Calculated properties

1. rhombohedral lithium iron hydride (Li₄FeH₆) (R3̄c, No. 167): HSE06 hybrid DFT calculated band gap E_g 3.87 eV
2. hexagonal titanium iridium germanide (Ti₃Ir₂Ge₃) (P6̄2m, No. 189): r2SCAN meta-GGA formation energy per atom -0.68 eV/atom
3. orthorhombic Mg₂OSe (Pmmn, No. 59): r2SCAN meta-GGA bulk modulus 88.7 GPa
4. tetragonal VW₂Ir₉ intermetallic (P4/mmm, No. 123): r2SCAN meta-GGA per-atom electron population of the occupied V(3d) states 3.8, DOS-weighted average of E − E_F over occupied V 3d states -2.51 eV, per-atom electron population of the occupied W(5d) states 4.8, DOS-weighted average of E − E_F over occupied W 5d states -4.30 eV, per-atom electron population of the occupied Ir(5d) states 7.9, DOS-weighted average of E − E_F over occupied Ir 5d states -4.02 eV
5. monoclinic KTlSiS₃ (C2/m, No. 12): r2SCAN+rVV10 m_e* (DOS) 1.4 m0, CB effective density of states at 300 K 4.2e+19 cm⁻³, CB1–CB2 separation 1.03 eV, hole eff. mass 1.0 m0, hole density-of-states effective mass 2.2 m0, effective density of states in the valence band at 300 K 8.2e+19 cm⁻³
6. monoclinic zirconium chromium gallium nitride (Zr₂Cr₄Ga₃N₃) (C2/c, No. 15): r2SCAN meta-GGA avg. Bader charge (Zr) 1.64 e, avg. Bader charge (Cr) 0.95 e, avg. Bader charge (Ga) -0.69 e, avg. Bader charge (N) -1.67 e
7. tetragonal cadmium oxide (CdO) (I4/mcm, No. 140): r2SCAN meta-GGA formation energy per atom -1.15 eV/atom; vs experiment: CdO (Fm-3m): formation enthalpy -258.4 kJ/mol (298 K, Kubaschewski thermochemical tables)
8. K3Y3HfSe8 (R-3m): r2SCAN+rVV10 electron mass m* in the basal (ab) plane 0.49 m0, electron effective mass m_e* along the c direction 1.8 m0
9. M-YTaO₄: r2SCAN meta-GGA avg. Bader charge (Y) 2.31 e, avg. Bader charge (Ta) 2.95 e, avg. Bader charge (O) -1.32 e
10. monoclinic Ba₂Au₆ZnSn intermetallic (C2/m, No. 12), 119Sn Mössbauer spectrum: r2SCAN meta-GGA chemical isomer shift of tin relative to SnO₂ or CaSnO₃ 1.71 mm/s, quadrupole splitting (QS) at the Sn site 0.61 mm/s, V_zz(Sn) -6.68 ×10²¹ V/m², EFG asymmetry parameter η at the Sn site 0.78
11. rhombohedral CaLa₂Ni₆Pt₃ intermetallic (R3̄m, No. 166): r2SCAN meta-GGA La local moment -0.06 Bohr magnetons, Ni local moment 0.34 Bohr magnetons
12. La2Co2AlC (Immm): r2SCAN meta-GGA mean La Bader volume 23.1 Å³, mean Co Bader volume 20.2 Å³, mean Al Bader volume 15.1 Å³, mean C Bader volume 13.4 Å³
13. monoclinic ordered Y₃BiTe₀.₅Se₁.₅ (C2/m, No. 12): r2SCAN+rVV10 ε_2 at 3 eV excluding the intraband (Drude) term 8.7, ε_2 at 5 eV excluding the intraband (Drude) term 8.3
14. monoclinic CaGe(BO₃)₂ (C2/c, No. 15): r2SCAN meta-GGA band gap pressure coefficient 69.3 meV/GPa, calculated hydrostatic deformation potential of the gap (dE_g/dlnV) -8.62 eV, calculated V(∂E_g^dir/∂V) -9.37 eV, bulk modulus 124 GPa
15. cubic Na₃Co(CO₃)₂Cl (Fd3̄, No. 203): HSE06 hybrid DFT calculated band gap E_g 4.47 eV
16. triclinic MgP₄O₆Cl₁₀ (P1̄, No. 2): r2SCAN+rVV10 mean Mg Bader volume 4.6 Å³, mean P Bader volume 4.6 Å³, mean O Bader volume 17.5 Å³, mean Cl Bader volume 32.3 Å³
17. ZnPuF6 (Fm-3m): r2SCAN shifted to the HSE06 gap direct absorption edge (α = 10 μm⁻¹) 6.38 eV, absorption coefficient at 589 nm from direct transitions 0.00 per μm, ideal solar conversion efficiency of a 0.5 micron thick PV cell without phonon-assisted absorption 0.0 %
18. triclinic manganese iron titanium oxide (MnFeTi₂O₆) (P1, No. 1): r2SCAN+U total magnetic moment per atom 0.00 μB/atom
19. orthorhombic Sc₂RhPtIn₄ intermetallic (Amm2, No. 38): r2SCAN meta-GGA per-atom electron population of the occupied Sc(3d) states 1.7, DOS-weighted average of E − E_F over occupied Sc 3d states -1.92 eV, per-atom electron population of the occupied Rh(4d) states 8.5, DOS-weighted average of E − E_F over occupied Rh 4d states -2.39 eV, per-atom electron population of the occupied Pt(5d) states 9.0, DOS-weighted average of E − E_F over occupied Pt 5d states -3.66 eV
20. triclinic C₁₈H₂₀N₈NiO₂ (P1̄, No. 2): r2SCAN+rVV10 V_zz(Ni) -6.32 ×10²¹ V/m², EFG asymmetry parameter η at the Ni site 0.07, magnitude of the Ni quadrupole coupling constant 24.8 MHz, maximum nickel nuclear quadrupole resonance (NQR) frequency 12.4 MHz, V_zz(O) -16.5 ×10²¹ V/m², EFG asymmetry parameter η at the O site 0.93
21. orthorhombic SrCuZn₂Ga intermetallic (Imm2, No. 44): r2SCAN meta-GGA magnitude of the Cu quadrupole coupling constant 8.30 MHz, maximum copper nuclear quadrupole resonance (NQR) frequency 4.15 MHz, V_zz(Ga) 2.91 ×10²¹ V/m², EFG asymmetry parameter η at the Ga site 0.93, magnitude of the Ga quadrupole coupling constant 12.0 MHz, maximum gallium nuclear quadrupole resonance (NQR) frequency 6.82 MHz
22. Ba6SrMg5 (Immm): r2SCAN meta-GGA elastic stiffness C44 14.6 GPa, elastic stiffness C55 4.0 GPa, elastic stiffness C66 15.2 GPa
23. tetragonal Zr₂MnPd intermetallic (P4/mmm, No. 123): r2SCAN meta-GGA mean Zr Bader volume 16.3 Å³, mean Mn Bader volume 19.5 Å³, mean Pd Bader volume 22.3 Å³
24. trigonal barium palladium tin oxide (Ba₃PdSn₂O₉) (P3̄m1, No. 164): r2SCAN meta-GGA electron band mass 0.47 m0